crystal	symmetry	method	result	lab value
NaMgF3	Cmcm, orthorhombic	r²SCAN+rVV10	shear modulus 41 GPa; Young's modulus 104 GPa	NaMgF3 (perovskite, Pnma): shear modulus = 46.7 GPa (298 K, Voigt-Reuss-Hill average)
Sr2LuTaO6	I4/m, tetragonal	DFT-r2SCAN	formation energy -3.5 eV/atom	-
Cs2HfO3	Cmcm, orthorhombic	G₀W₀@r²SCAN	calculated excess of the least direct gap over the band gap by G0W0, before the exciton 0.02 eV	-
Li3MnCu2	Pmmn, orthorhombic	DFT-r2SCAN	net magnetic moment 0.0 μB/atom	-
InOCl	Pmmn, orthorhombic	r²SCAN+rVV10	share of O p in the valence edge 86 %	-
SrCe4O9	I-4, tetragonal	DFT-HSE06	calculated least direct gap 3.62 eV	-
LuAcWO6	P-6c2, hexagonal	DFT-r2SCAN	calculated least direct gap 3.49 eV	-
RbLuHfO4	P21/c, monoclinic	HSEsol	volume 14 Å³/atom	-
Li9Pd2O4F5	Immm	r²SCAN+rVV10	volume 9 Å³/atom	-
MoOCl4	P-1, triclinic	r²SCAN+rVV10	formation energy -1.3 eV/atom	MoOCl4 (phase not stated): formation enthalpy = -153 kcal/mol (298 K)
MnOF	P41212	DFT-PBE	density 4.60 g/cm³; energy above competing phases 24 meV/atom; cohesive energy 4.71 eV/atom	-
Mg6BiSb3	P3m1	DFT-HSE06	calculated band gap 0.5 eV	Mg3Sb1.5Bi0.5 (alloy, trigonal La2O3-type, P-3m1): band gap = 0.28 eV (300 K, FTIR spectroscopy with Kramers-Kronig analysis)
U5P2S3	R-3m, rhombohedral	DFT-r2SCAN	formation energy -1.6 eV/atom	-
TlRaO2Br	Cmcm	r²SCAN+rVV10	density 7.24 g/cm³; cohesive energy 3.92 eV/atom	-
CsMnGaF6	Imma, orthorhombic	r²SCAN+U	largest atomic moment 4.22 μB; magnetisation 0.00 T; lead of parallel spins over the best other order -8 meV per magnetic atom	-
Sr2MnMoO6	I4/mmm, tetragonal	DFT-r2SCAN	formation energy -2.7 eV/atom	-